DFT results

Compound; Space group; Case; experimental value; Functional; Remark; Result
triclinic SnZnO2; P-1; neutral zinc vacancy (V(Zn)) (site 1 of 2), supercell size: 32 atoms; -; r2SCAN; -; "calculated maximum gap around the Fermi energy 1.187 eV; calculated E_gap (HOMO-LUMO) 1.187 eV"
monoclinic In2Al5As6Sb; Cm; -; -; PBEsol; -; "calculated maximum gap around the Fermi energy 0.858 eV; calculated E_gap (HOMO-LUMO) 0.858 eV"
CdI2-type SiS2; -; germanium dopant on a silicon site (Ge(Si)), 1 out of 9; -; HSE06+D3(BJ); -; "calculated maximum gap around the Fermi energy 2.018 eV; calculated E_gap (HOMO-LUMO) 2.018 eV"
monoclinic LaScTl2Se4; P2/m; cadmium dopant on a scandium site (Cd(Sc)), 1 out of 4; -; r2SCAN; -; "calculated maximum gap around the Fermi energy 1.027 eV; calculated E_gap (HOMO-LUMO) 0.000 eV"
tetragonal Sr2MnGe2OS6; P-42_1m; -; band gap = 3.51 eV (tetragonal); HSE06; not the ground state; "calculated maximum gap around the Fermi energy 3.193 eV; calculated E_gap (HOMO-LUMO) 3.193 eV; highest spin magnetic moment among all atomic sites 4.457 μB"
chalcopyrite AgGaTe2; -; nickel dopant on a silver site (Ni(Ag)), 1 out of 8; undoped AgGaTe2 (I-42d): band gap = 1.32 eV; HSE06; -; "calculated maximum gap around the Fermi energy 1.211 eV; calculated E_gap (HOMO-LUMO) 1.211 eV; total magnetization of the cell 1 μB; highest spin magnetic moment among all atomic sites 0.934 μB"
LuWO4Cl; P-1; -; -; PBEsol; -; "calculated maximum gap around the Fermi energy 3.321 eV; calculated E_gap (HOMO-LUMO) 3.321 eV"
BaTa2O6; P4/mmm; neutral O vacancy (6-fold site), 36-atom cell; undoped BaTa2O6 (orthorhombic): band gap = 4.1 eV; DD-r2SCANH; doubtful: the moment doesn't fit the electron count, so bands are partly filled on this k-mesh; "calculated maximum gap around the Fermi energy 2.776 eV; calculated E_gap (HOMO-LUMO) 0.000 eV; total magnetization of the cell 1 μB; highest spin magnetic moment among all atomic sites 0.068 μB"
trigonal SrCa2N2; P-3m1; -; -; GW (G₀W₀@r2SCAN); -; "calculated maximum gap around the Fermi energy 2.523 eV; calculated E_gap (HOMO-LUMO) 2.523 eV"
4H-GeC; P63mc; neutral Ge vacancy (site 2 of 2), 32-atom cell; -; r2SCAN; doubtful; calculated maximum gap around the Fermi energy 0.855 eV
rhombohedral BeHgS2; R3m; gallium dopant on a mercury site (Ga(Hg)), 1 out of 13; -; PBEsol+D3(BJ); -; "calculated maximum gap around the Fermi energy 0.784 eV; calculated E_gap (HOMO-LUMO) 0.000 eV"
CsGdZnTe3; Cmcm; -; band gap = 2.13 eV (single crystal, single-crystal optical absorption); HSE06; -; "calculated maximum gap around the Fermi energy 1.967 eV; calculated E_gap (HOMO-LUMO) 1.967 eV; highest spin magnetic moment among all atomic sites 7.066 μB"
LuAgTe2; P-3m1; -; -; PBEsol; -; "calculated maximum gap around the Fermi energy 0.402 eV; calculated E_gap (HOMO-LUMO) 0.402 eV"
orthorhombic Cu2HgSiS4; Pmn2_1; -; -; B3PW91; -; "calculated maximum gap around the Fermi energy 2.006 eV; calculated E_gap (HOMO-LUMO) 2.006 eV"
monoclinic InSc3O6; Cm; -; -; LDA; -; "calculated maximum gap around the Fermi energy 3.367 eV; calculated E_gap (HOMO-LUMO) 3.367 eV"
tetragonal In2Al3Sb5; I-4m2; neutral aluminum-on-antimony antisite (Al(Sb)) (site 1 of 3), supercell size: 30 atoms; -; HSE06; -; "calculated maximum gap around the Fermi energy 1.106 eV; calculated E_gap (HOMO-LUMO) 0.000 eV"
monoclinic InGa4As2Sb3; Cm; phosphorus dopant on an antimony site (P(Sb)) (next to 4 Ga), 1 out of 9; -; r2SCAN0; -; "calculated maximum gap around the Fermi energy 1.375 eV; calculated E_gap (HOMO-LUMO) 1.375 eV"
trigonal SnGe4Si7; P3m1; lead dopant on a silicon site (Pb(Si)) (site 1 of 7), 1 out of 28; -; HSE06; -; "calculated maximum gap around the Fermi energy 0.396 eV; calculated E_gap (HOMO-LUMO) 0.396 eV"
delafossite YCuO2; R-3m; hafnium dopant on a copper site (Hf(Cu)), 1 out of 7; undoped YCuO2 (phase not stated): optical gap = 3.5 eV; r2SCAN; doubtful; calculated maximum gap around the Fermi energy 0.555 eV
monoclinic Cd2ZnSeTe2; Cm; bromine dopant on a selenium site (Br(Se)), 1 out of 6; -; SCAN+rVV10; -; "calculated maximum gap around the Fermi energy 1.081 eV; calculated E_gap (HOMO-LUMO) 0.000 eV"
chalcopyrite BeGeAs2; -; selenium dopant on an arsenic site (Se(As)), 1 out of 20; -; HSE06; -; "calculated maximum gap around the Fermi energy 1.244 eV; calculated E_gap (HOMO-LUMO) 0.000 eV"
monoclinic KC2N2I; C2/m; neutral nitrogen vacancy (V(N)), supercell size: 24 atoms; -; DD-RSH-CAM; doubtful; calculated maximum gap around the Fermi energy 4.217 eV
trigonal KLiPdCl6; P312; fluorine dopant on a chlorine site (F(Cl)), 1 out of 36; -; HSE06; -; "calculated maximum gap around the Fermi energy 2.735 eV; calculated E_gap (HOMO-LUMO) 2.735 eV"
monoclinic Be2ZnSe3; Cc; sulfur dopant on a selenium site (S(Se)) (site 1 of 3), 1 out of 18; -; r2SCAN; -; "calculated maximum gap around the Fermi energy 3.147 eV; calculated E_gap (HOMO-LUMO) 3.147 eV"
YFBr2; -; neutral yttrium vacancy (V(Y)) in a sheet, supercell size: 36 atoms; -; HSE06; -; "calculated maximum gap around the Fermi energy 2.047 eV; calculated E_gap (HOMO-LUMO) 0.371 eV; total magnetization of the cell 1 μB; highest spin magnetic moment among all atomic sites 0.192 μB"
monoclinic Ag5F3Br2; C2/m; neutral silver vacancy (V(Ag)) (10-fold site), supercell size: 30 atoms; -; HSE06; -; "calculated maximum gap around the Fermi energy 1.615 eV; calculated E_gap (HOMO-LUMO) 0.000 eV"
NiAs-type MgTe; -; silicon dopant on a tellurium site (Si(Te)), 1 out of 24; undoped MgTe (phase not stated): band gap = 3.5 eV (approximate); HSE06; -; "calculated maximum gap around the Fermi energy 0.895 eV; calculated E_gap (HOMO-LUMO) 0.895 eV; total magnetization of the cell 2 μB; highest spin magnetic moment among all atomic sites 0.792 μB"
clinopyroxene MgGeO3; C2/c; -; MgGeO3 (Pbca): optical gap = 5.68 eV (polycrystal, 295 K, diffuse reflectance); r2SCAN+rVV10; -; "calculated maximum gap around the Fermi energy 3.403 eV; calculated E_gap (HOMO-LUMO) 3.403 eV"
trigonal Sn4Ge2STe5; P3m1; -; -; HSE06; -; "calculated maximum gap around the Fermi energy 0.477 eV; calculated E_gap (HOMO-LUMO) 0.477 eV"
trigonal Al2PAs; P3m1; tin dopant on an aluminum site (Sn(Al)) (site 5 of 8), 1 out of 32; -; r2SCAN; doubtful: the moment doesn't fit the electron count, so bands are partly filled on this k-mesh; "calculated maximum gap around the Fermi energy 0.886 eV; calculated E_gap (HOMO-LUMO) 0.000 eV"
CsLaTe2; R3m; S substituting for Te (site 1 of 2), 1 in 14; -; PBE0; -; "calculated maximum gap around the Fermi energy 3.198 eV; calculated E_gap (HOMO-LUMO) 3.198 eV"
rhombohedral MgZnSeTe; R3m; neutral selenium-on-tellurium antisite (Se(Te)), supercell size: 28 atoms; -; r2SCAN; -; "calculated maximum gap around the Fermi energy 1.165 eV; calculated E_gap (HOMO-LUMO) 1.165 eV"